Calculated properties

Ni2SiO4 (Fd-3m) by r²SCAN+U => density 5.32 g/cm³, energy above competing phases -7 meV/atom [experiment: density 5.348 g/cm³ (γ (spinel), 296 K, X-ray diffraction)]
RbMnN₂ (Fd3̄m, no. 227) by linear response in r²SCAN => electron-phonon coupling λ 0.79
TiWN₂ (P4/mmm, no. 123) by r2SCAN meta-GGA => volume 10 Å³ per atom
TlBaPbBiAsF₅ (Pmn2₁, no. 31) by rev-vdW-DF2 => volume 22 Å³ per atom
NiS (P2₁3, no. 198) by r2SCAN meta-GGA => mean linear thermal expansion at 300 K in the full quasi-harmonic approximation by r2SCAN 10.0 10⁻⁶/K, share of the positive part of the expansion at 300 K that modes with a negative Grüneisen parameter cancel, by r2SCAN 2 %, estimated high-temperature thermal pressure coefficient by r2SCAN 2.48 MPa/K [experiment: NiS (R3m): linear thermal expansion coefficient 14.5 10⁻⁶/K (295 K)]
ScAl(BO₃)₂ (R3̄, no. 148), temperature: 300, grain: 20 by Boltzmann equation in r²SCAN => mean lattice thermal conductivity at 300 K by the Boltzmann equation in r2SCAN 21.02 W/(m K), lattice thermal conductivity in its worst direction at 300 K by the Boltzmann equation in r2SCAN 19.28 W/(m K), ratio of the best direction's lattice thermal conductivity to the worst's at 300 K by the Boltzmann equation in r2SCAN 1.13, mean width of the phonons, as a share of their frequency, at 300 K by the Boltzmann equation in r2SCAN 0.84 %, share of the lattice thermal conductivity that is tunnelling between modes at 300 K by the Boltzmann equation in r2SCAN 1.84 %, mean lattice thermal conductivity in r2SCAN at 300 K in grains of 20 nm 7.9 W/(m K)
Si₂As (R3̄, no. 148) by HSE06+D3 => calculated band gap 0.2 eV
LiScTiB₆ (P6mm, no. 183) by r2SCAN meta-GGA => bulk modulus 149 GPa